| Compound | Space group | Theory | Result | lab value |
|---|---|---|---|---|
| Be4TeSe3 | I-42m | HSE06 hybrid DFT | calculated least direct gap 3.11 eV | - |
| Be5O4Te | P-421m | HSEsol | calculated least direct gap 3.32 eV; density 3.90 g/cm³; energy above competing phases 183 meV/atom | - |
| Na2CdSiSe4 | C2 | HSE06+D3 | calculated least direct gap 3.07 eV; density 4.31 g/cm³ | - |
| Mg2 Te3 Zn1 | Imm2 | HSE06 hybrid DFT | calculated least direct gap 2.86 eV | - |
| Ga1 Ge1 Ir1 Pd1 Te2 | P2$_1$/c | HSE06 hybrid DFT | calculated least direct gap 0.78 eV | - |
| orthorhombic WO2 | Pnma | HSE06 hybrid DFT | calculated least direct gap 1.59 eV | - |
| In1 Li1 Mg3 O5 | Cmcm | HSEsol | calculated least direct gap 4.93 eV; density 4.75 g/cm³; energy above competing phases 29 meV/atom | - |
| Nb2 O8 Rb1 Ta1 | C2/c | HSE06 hybrid DFT | calculated least direct gap 5.02 eV | - |
| LiMgN | Pnma | HSE06 hybrid DFT | calculated least direct gap 3.45 eV | LiMgN (alloy, Fm-3m): band gap 3.3 eV |
| F1 H1 Hg1 S1 | P2$_1$/m | HSE06+D3 | calculated least direct gap 3.80 eV; calculated band gap with spin-orbit coupling 3.82 eV; density 5.57 g/cm³; energy above competing phases 70 meV/atom | - |
| BaAl2HfO6 | C2 | HSE06 hybrid DFT | calculated least direct gap 6.18 eV | - |
| As1 Bi1 O3 | P2/c | r2SCANh | calculated least direct gap 3.94 eV; calculated band gap with spin-orbit coupling 3.76 eV; density 6.26 g/cm³; energy above competing phases 83 meV/atom | - |
| phenacite-type Ge$_3$N$_4$ | - | HSE06 hybrid DFT | calculated least direct gap 3.74 eV; calculated band gap with spin-orbit coupling 3.74 eV; density 5.29 g/cm³; energy above competing phases -87 meV/atom | Ge3N4 (phase not stated): density 5.25 g/cm³ (300 K) |
| In1 Mg2 O6 Ta1 | R3 | r2SCAN meta-GGA | calculated least direct gap 4.32 eV | - |
| S3 Tl1 Y1 Zn1 | Cmcm | HSE06 hybrid DFT | calculated least direct gap 3.19 eV; calculated band gap with spin-orbit coupling 2.93 eV | - |
| TaTeI3 | C2/c | HSE06 hybrid DFT | calculated least direct gap 1.64 eV; calculated band gap with spin-orbit coupling 1.59 eV; density 5.48 g/cm³; energy above competing phases -14 meV/atom | - |
| K2 Pd1 Se2 | C2/m | HSE06 hybrid DFT | calculated least direct gap 2.36 eV; calculated band gap with spin-orbit coupling 1.77 eV | - |
| MgCd2ZnTe4 | P-4m2 | HSE06 hybrid DFT | calculated least direct gap 2.01 eV | - |
| As2 O5 | C2/c | HSE06 hybrid DFT | calculated least direct gap 4.01 eV | - |
| Bi2 O6 Te1 | P4$_2$/mnm | HSE06 hybrid DFT | calculated least direct gap 2.74 eV; calculated band gap with spin-orbit coupling 2.32 eV | - |
| Cs1 Lu1 O2 | R-3m | r2SCAN+rVV10 | calculated least direct gap 2.99 eV | - |
| As2 Ca1 Fe4 O24 S4 | P1 | HSE06 hybrid DFT | calculated least direct gap 3.53 eV; calculated band gap with spin-orbit coupling 3.50 eV | - |
| Au1 O2 Sc1 | R-3m | HSE06 hybrid DFT | calculated least direct gap 2.95 eV; calculated band gap with spin-orbit coupling 2.70 eV | - |
| Ag3 Cs9 I6 Sb2 | R-3m | HSE06 hybrid DFT | calculated least direct gap 2.47 eV; calculated band gap with spin-orbit coupling 1.96 eV | - |
| Al2 Sb1 Te1 | P-3m1 | HSE06 hybrid DFT | calculated least direct gap 1.22 eV; calculated band gap with spin-orbit coupling 1.01 eV | - |
| Mg2 O9 Ta2 Zn2 | P-3c1 | HSE06 hybrid DFT | calculated least direct gap 4.98 eV; calculated band gap with spin-orbit coupling 4.96 eV; density 6.96 g/cm³; energy above competing phases 23 meV/atom | - |
| Al2 S4 Sn1 | Fddd | HSE06 hybrid DFT | calculated least direct gap 2.69 eV | - |
| ordered GeTe$_{0.5}$Se$_{0.5}$ | R3m | HSE06 hybrid DFT | calculated least direct gap 1.01 eV; calculated band gap with spin-orbit coupling 0.63 eV | - |
| CsYTe2 | R-3m | HSE06 hybrid DFT | calculated least direct gap 2.75 eV; calculated band gap with spin-orbit coupling 1.63 eV | - |
| MgGeO3 | R3c | HSE06 hybrid DFT | calculated least direct gap 4.74 eV | MgGeO3 (Pbca): optical gap 5.68 eV (polycrystal, 295 K, diffuse reflectance) |
| Li2GaAlTe4 | I-4 | HSE06+D3 | calculated least direct gap 2.93 eV; calculated band gap with spin-orbit coupling 2.15 eV; density 4.61 g/cm³; energy above competing phases 1 meV/atom | - |
| Tl3PaF8 | I4/mcm | PBE0 | calculated least direct gap 5.41 eV; density 6.99 g/cm³ | - |